Calculated properties

CuLi2Sb [Fm-3m, no. 225] (at the lattice parameters of NaLi2Sb) was studied in PBE+D4, where its density of states within about 0.2 eV of the Fermi level equals 0.386 states/eV per atom, its mean Fermi velocity equals 5.529 10⁵ m/s and its largest spin moment on one atom equals 0.000 μB. When Al3Hf (I4/mmm) is measured, the melting point is 1863 K (assessed phase diagram). Within r2SCAN, D023 Al3Hf is found to have a density of states within about 0.2 eV of the Fermi level of 0.272 states/eV per atom and a melting point of 1811 K. ZnAl [Pm-3m] was studied in LDA, where its density of states within about 0.2 eV of the Fermi level equals 0.348 states/eV per atom and its mean Fermi velocity equals 16.69 10⁵ m/s. Bi2IS4Sc [P4/mmm, no. 123] was studied in PBEsol, where its density of states within about 0.2 eV of the Fermi level equals 0.156 states/eV per atom. rock-salt NTi [Fm-3m, no. 225] (ε_biax = +0.8% in the (111) plane) was studied in SCAN, where its density of states within about 0.2 eV of the Fermi level equals 0.402 states/eV per atom and its mean Fermi velocity equals 7.354 10⁵ m/s. MoRu2Ir2Al4 [P3m1] was studied in PBEsol, where its density of states within about 0.2 eV of the Fermi level equals 0.766 states/eV per atom. MoS4Ta [P-6m2, no. 187] (+1% biaxial strain parallel to (0001), zero out-of-plane strain) was studied in revPBE+SOC, where its density of states within about 0.2 eV of the Fermi level equals 0.377 states/eV per atom. ordered CuMnAs0.5Sb0.5 [P4mm, no. 99] (ε = +2.4% along [001], all other strain components zero) was studied in LDA (remark: not the ground state), where its density of states within about 0.2 eV of the Fermi level equals 0.576 states/eV per atom, its spin polarisation near the Fermi level equals -37.11 % and its largest spin moment on one atom equals 3.972 μB. Within revPBE, Ta [Im-3m] is found to have a density of states within about 0.2 eV of the Fermi level of 1.336 states/eV per atom and a mean Fermi velocity of 5.945 10⁵ m/s. Within LDA, alpha-NiS (ε = +1.5% along [1-100], all other strain components zero) is found to have a density of states within about 0.2 eV of the Fermi level of 0.617 states/eV per atom, a mean Fermi velocity of 3.543 10⁵ m/s, an energy relative to the unstrained cell of 2.085 meV/atom and a uniaxial stress, positive in tension of 3.203 GPa. Within vdW-DF-C09, ordered Hf0.5Zr0.5N [P-6m2, no. 187] is found to have a density of states within about 0.2 eV of the Fermi level of 0.279 states/eV per atom. LaRu3Si2 [P6/mmm, no. 191] (+2.4% biaxial strain parallel to (0001), zero out-of-plane strain) was studied in PBEsol, where its density of states within about 0.2 eV of the Fermi level equals 0.913 states/eV per atom, its energy relative to the unstrained cell equals 21.45 meV/atom and its mean in-plane stress, positive in tension equals 8.149 GPa. Within rev-vdW-DF2, Hf3N4Nb [Pm-3m, no. 221] (at the lattice parameters of Ti3NbN4) is found to have a density of states within about 0.2 eV of the Fermi level of 0.332 states/eV per atom. HfN3VZr [P3m1, no. 156] (ε_biax = -2.4% in the (0001) plane) was studied in WC (remark: doubtful), where its density of states within about 0.2 eV of the Fermi level equals 0.471 states/eV per atom. A nanosheet of Te2W (uniaxially strained in-plane by +4%, normal to a shortest lattice vector, remaining dimensions unchanged) was studied in PBE, where its density of states within about 0.2 eV of the Fermi level equals 0.197 states/eV per atom and its uniaxial stress, positive in tension equals 4.176 N/m. Within PBE, a nanosheet of SSeTi is found to have a density of states within about 0.2 eV of the Fermi level of 0.229 states/eV per atom and a mean in-plane Young's modulus of the sheet of 62.35 N/m. Measurements on MnPd3 (tetragonal, I4/mmm) find an ordered moment of 4.1 μB (for Mn, 77 K). Within PBEsol, L12 MnPd3 [Pm-3m] is found to have a density of states within about 0.2 eV of the Fermi level of 1.092 states/eV per atom, a mean Fermi velocity of 3.006 10⁵ m/s, a spin polarisation near the Fermi level of 4.80 % and a largest spin moment on one atom of 3.743 μB. Nb2VN3 [Immm] (at 4.5 GPa) was studied in WC, where its density of states within about 0.2 eV of the Fermi level equals 0.590 states/eV per atom, its spin polarisation near the Fermi level equals 15.62 % and its largest spin moment on one atom equals 0.756 μB. ordered Si2.5Ge0.5C2 [R3m, no. 160] (at p = 2.5 GPa) was studied in GFN1-xTB (tight binding), where its density of states within about 0.2 eV of the Fermi level equals 0.165 states/eV per atom. Within LDA (VWN), AuZn [Fd-3m, no. 227] (at the lattice parameters of LiZn) is found to have a density of states within about 0.2 eV of the Fermi level of 0.220 states/eV per atom and a mean Fermi velocity of 14.82 10⁵ m/s. Within PBE, Au2PbSnO4 [P-3m1] (at 2.5 GPa) is found to have a density of states within about 0.2 eV of the Fermi level of 0.355 states/eV per atom. B2 MgY [Pm-3m, no. 221] was studied in PBEsol, where its density of states within about 0.2 eV of the Fermi level equals 1.260 states/eV per atom and its mean Fermi velocity equals 3.015 10⁵ m/s. Within r2SCAN, CrNbSe4 [Cmmm] (on the lattice of CrNbS4) is found to have a density of states within about 0.2 eV of the Fermi level of 0.421 states/eV per atom, a spin polarisation near the Fermi level of 23.81 % and a largest spin moment on one atom of 2.516 μB. MoPtS2Te2 [P-6m2, no. 187] was studied in PBE, where its density of states within about 0.2 eV of the Fermi level equals 0.560 states/eV per atom. Within r2SCAN, CoFe2Ni2 [I4mm, no. 107] is found to have a density of states within about 0.2 eV of the Fermi level of 0.696 states/eV per atom, a spin polarisation near the Fermi level of -60.03 % and a largest spin moment on one atom of 2.759 μB. O2PbSeV [P4/mmm, no. 123] (at the lattice parameters of PbZrO2Se) was studied in PBEsol, where its density of states within about 0.2 eV of the Fermi level equals 0.423 states/eV per atom, its spin polarisation near the Fermi level equals 93.82 % and its largest spin moment on one atom equals 1.049 μB. LiCo2GaO4 [C2/m] was studied in PBE (remark: doubtful), where its density of states within about 0.2 eV of the Fermi level equals 0.083 states/eV per atom. AlN2W [P3m1, no. 156] was studied in r2SCAN, where its density of states within about 0.2 eV of the Fermi level equals 0.654 states/eV per atom and its mean Fermi velocity equals 2.395 10⁵ m/s. Within LDA, FeNi6Pt [P4/mmm, no. 123] is found to have a density of states within about 0.2 eV of the Fermi level of 1.345 states/eV per atom, a spin polarisation near the Fermi level of -53.47 % and a largest spin moment on one atom of 2.703 μB. Within PBE+D3(BJ), ordered Ta0.5Nb0.5S1.5Se0.5 [P3m1, no. 156] (+1.6% biaxial strain parallel to (0001), zero out-of-plane strain) is found to have a density of states within about 0.2 eV of the Fermi level of 0.859 states/eV per atom, an energy relative to the unstrained cell of 6.723 meV/atom and a mean in-plane stress, positive in tension of 3.620 GPa. Experimentally, CNb (Fm-3m) has a Young's modulus of 580 GPa. Experimentally, CNb (cubic, Fm-3m) has a shear modulus of 200 GPa (293 K). Within PBEsol, CNb [F-43m, no. 216] is found to have a density of states within about 0.2 eV of the Fermi level of 0.495 states/eV per atom, a mean Fermi velocity of 5.382 10⁵ m/s, a shear modulus (Hill average) of 67.41 GPa, a Young's modulus (Hill average) of 183.4 GPa, an elastic constant C11 of 297.2 GPa and an elastic constant C12 of 179.1 GPa. Ge2LaNi2 [I4/mmm, no. 139] (at p = 8 GPa) was studied in LDA, where its density of states within about 0.2 eV of the Fermi level equals 0.749 states/eV per atom.